DFT results

rhombohedral RhInO3 [R-3, no. 148] was studied in r2SCAN, where its ε(0) equals 12.2.
Within HSE06+D3, hexagonal AuCsI2 [P63/mmc, no. 194] is found to have an E_f of -0.77 eV/atom.
Within HSE06, Cu2ZnTiTe4 [P-42m] is found to have an E_f of -0.57 eV/atom.
Within r2SCAN+rVV10, Rb4Pd [Pmmn] is found to have an E_f of 0.07 eV/atom.
Within r2SCAN, trigonal ThSiH2 [P3m1, no. 156] is found to have an E_f of -0.34 eV/atom.
Within G0W0 with the Bethe-Salpeter equation (from r2SCAN), MgHgS2 [R-3m] is found to have a lowest direct excitonic transition energy from G₀W₀ and the Bethe–Salpeter equation of 3.28 eV and a theoretical exciton binding energy included in the optical gap of 0.35 eV.
CaMgMnTi3O8 [R3m] was studied in r2SCAN, where its theoretical VBM–CBM gap equals 0.00 eV.
2H-CuYO2 was studied in r2SCAN+U, where its mean atomic volume equals 15.3 Å^3/atom.
trigonal Cu2SrNaSb2 [P-3m1, no. 164] (spin-orbit: if heavy) was studied in the bands' velocities (r2SCAN, with PBEsol's spin-orbit correction), where its Drude plasma frequency from r2SCAN, SOC-corrected where applicable equals 3.62 eV.
A (10-1)-oriented surface of monoclinic Cd2Ge2AsP3 [C2, no. 5] was studied in r2SCAN, where its surface energy equals 0.77 J/m^2.
Hf(SO4)2 [P-3m1] was studied in HSE06, where its HSE06 mean in-plane hole mass equals 7.27 m₀.
monoclinic V2GaKO7 [P21, no. 4] was studied in r2SCAN+U, where its incompressibility equals 23 GPa.
triclinic La4O7Se2 [P-1, no. 2] was studied in r2SCAN, where its magnetic moment per atom equals 0.00 μB/atom.
Within r2SCAN+rVV10, a (010)-oriented surface of orthorhombic AlBeB4 [Cmcm, no. 63] is found to have a surface energy of 1.48 J/m^2.
Within r2SCAN, tetragonal ZnCuLi4Si2 [P-4m2, no. 115] is found to have a reflectivity difference ΔR between polarisations at λ = 633 nm of 0 points, an average interband ε2 from 800 to 2500 nm of 9.7, a mean absorption cross section per unit volume of a small sphere in water at wavelengths from 700 to 1350 nm of 22.5 μm² per μm³ and a mean absorption cross section per unit volume of a small sphere in water at wavelengths from 400 to 700 nm of 4.5 μm² per μm³.
Experiment gives LiGaO2 (Pna21) a band gap of 5.2 eV. orthorhombic LiGaO2 (lithium gallium oxide) [Pmc21, no. 26] was studied in HSE06, where its theoretical VBM–CBM gap equals 4.94 eV.
Within Boltzmann equation in r2SCAN, tetragonal PbCs2Si [I41/a, no. 88] (temperature: 300) is found to have an average κL (r2SCAN, 300 K) of 0.22 W/(m·K), a minimum over directions of the lattice thermal conductivity κl at room temperature from r2SCAN Boltzmann transport of 0.20 W/(m·K), a max-to-min anisotropy ratio of the phonon thermal conductivity at room temperature from r²SCAN BTE calculations of 1.11, an average relative linewidth ⟨Γ/ω⟩ at room temperature from the r2SCAN phonon Boltzmann equation of 5.51 % and a relative coherence contribution to the lattice thermal conductivity at room temperature (BTE, r2SCAN) of 39.19 %.
In experiments on Zn3V2O8 (Cmce), the band gap is 2.96 eV (powder, UV-vis absorption edge with integrating sphere). In experiments on Zn3V2O8 (Cmce), the density is 5000 kg/m³. rhombohedral Zn3V2O8 (trizinc divanadate) [R-3m, no. 166] was studied in HSE06, where its theoretical minimum direct band gap equals 4.64 eV, its crystallographic density Dx equals 4.88 g/cm^3 and its ΔE vs. competing phases equals 50 meV/atom.
Within r2SCAN+rVV10, monoclinic Cd2Cs2Te3 [C2/c, no. 15] is found to have a modulus of rigidity of 10 GPa and a Young's modulus of 25 GPa.
Within r2SCAN, a (01-15)-oriented surface of rhombohedral TiHf3N4 [R-3m, no. 166] is found to have a work function of 3.03 eV.
Experimentally, BaZnBO3F (P-6) has a volume of 13.59 Å³/atom (diffraction). hexagonal BaZnBO3F [P-6, no. 174] was studied in PBEsol, where its mean atomic volume equals 13.4 Å^3/atom.
orthorhombic CoTmCsS3 [Cmcm, no. 63] was studied in r2SCAN+rVV10, where its crystallographic density Dx equals 4.93 g/cm^3 and its ΔE vs. competing phases equals -13 meV/atom.
Within PBEsol, cubic AlTb3 [Pm-3m, no. 221] is found to have an E_f of -0.21 eV/atom.
Na14Cu7Ti5Sn2O28 [C2/m] was studied in HSE06, on the structure from r2SCAN+U, of the electrons alone, at long wavelengths, where its real part of the refractive index equals 1.973 and its Δn equals 0.406.